Computed values

compound  symmetry  system  theory  remark  result  measured
thorium diantimonide (ThSb2)  P4/nmm, no. 129  (100)-oriented surface, thickness t = 4.4 Å  r2SCAN+rVV10  -  workfunction 5.12 eV  -
CuPt-ordered InAlP2(11-20) slab  R3m, no. 160  thickness t = 8.1 Å  DFT (PBEsol)  -  VBM depth below vacuum 5.55 eV  -
1T-vanadium ditelluride  -  isolated sheet, 1L  r2SCAN+D3(BJ)  -  nearest-neighbor distance averaged over all atoms 2.717 Å; out-of-plane distance between the outermost atoms 3.438 Å; unit-cell parameter a 3.645 Å  -
YCo3NiB  P6/mmm, no. 191  -  DFT (PBEsol)  -  computed band gap 0.00 eV  -
Cd4S3Te  R-3m  (11-20) surface, 3.9 Å film  AM05  -  VBM depth below vacuum 5.17 eV  -
CaBe2Ge2  P4/nmm, no. 129  neutral calcium vacancy (V_Ca), 30-site supercell  DFT (PBE)  -  average DOS within approximately ±0.4 eV of the Fermi level 0.201 states/eV per atom  -
AlGaN2(100) slab  Pca21, no. 29  thickness t = 5.5 Å  DFT (PBE)  -  surface energy 1.68 J m⁻²  -
InGaAlAs3(010) slab  Imm2, no. 44  thickness t = 8.3 Å  HSE06@PBE  -  computed minimum direct energy gap 1.716 eV  -
LiBaBi(10-10) slab  P-62m, no. 189  thickness t = 7.3 Å  DFT (PBE)  -  VBM depth below vacuum 2.78 eV  -
Ge3Si3C2  P3m1, no. 156  -  DFT (PBEsol)  -  average DOS within approximately ±0.4 eV of the Fermi level 0.273 states/eV per atom  -
WC-type tantalum nitride(11-20) slab  -  thickness t = 4.4 Å  DFT (PBEsol)  -  average DOS within approximately ±0.2 eV of the Fermi level 1.061 states/eV per atom  -
PbSi2N4  Pm  -  DFT (PBEsol)  -  average bond length from Pb to its 4 closest atoms 2.121 Å  -
cadmium gallium selenide (CdGa2Se4)  C2, no. 5  ε_biaxial = +1.5%, strain plane (110)  DFT (PBE)  -  unit-cell parameter a 8.227 Å; unit cell dimension b 11.14 Å; length of lattice vector c 5.883 Å  -
GaAl3PAs3(010) slab  Cm, no. 8  thickness t = 4.0 Å  PBEsol+D3(BJ)  -  CBM depth below vacuum 3.64 eV  -
CoTi(110) slab  Pm-3m, no. 221  thickness t = 8.3 Å  DFT (PBEsol)  doubtful  workfunction 4.15 eV  -
Cs2GeF6  Fm-3m  -  DFT (PBE)  -  density 3.885 g/cm³; nearest-neighbor distance averaged over all atoms 2.160 Å; unit-cell parameter a 9.179 Å; average bond length from Cs to its 12 closest atoms 3.277 Å  density = 4.1 g/cm³ (I1_1), a = 8.99 Å (K2PtCl6 type)
W2CuAl5  P4/mmm  -  DFT (PBEsol)  -  average DOS within approximately ±0.4 eV of the Fermi level 0.161 states/eV per atom  -
BiSbTe3  R3m  sheet, 2 layers  PBE+D3(BJ)  -  nearest-neighbor distance averaged over all atoms 3.057 Å; out-of-plane distance between the outermost atoms 17.57 Å; average spacing between neighboring layers 10.10 Å  -
WMo2S6  Cm, no. 8  -  HSE06@PBE  -  computed band gap 1.30 eV  -
2H-molybdenum disulfide  -  neutral molybdenum antisite on the sulfur site (Mo_S), 24-site supercell  HSE06 hybrid DFT  doubtful  total spin magnetic moment of the cell 2 μ_B  -
Sr2HfSnO6  C2/m, no. 12  aluminum-on-tin substitution (Al_Sn), 1 in every 4 substituted  r2SCAN meta-GGA  -  total spin magnetic moment of the cell 0.914 μ_B; largest on-site spin moment 0.101 μ_B  -
HfTiS2Se2  P-3m1, no. 164  tantalum-on-hafnium substitution (Ta_Hf), 1 in every 4 substituted  PBE+D3(BJ)  -  unit-cell parameter a 3.501 Å; length of lattice vector c 11.58 Å; average bond length at the dopant site (6 nearest neighbors) 2.592 Å; volume change per atom -2.054 %  -
GeBi2Te4  I-4m2  -  r2SCAN meta-GGA  -  average volume per atom 33.6 Å³ per atom  GeBi2Te4 (R-3m): volume = 29.61 Å³/atom (diffraction)
CaF2-type cobalt disilicide(111) slab  -  thickness t = 12.4 Å  r2SCAN meta-GGA  -  DOS at EF 0.540 states/eV per atom  -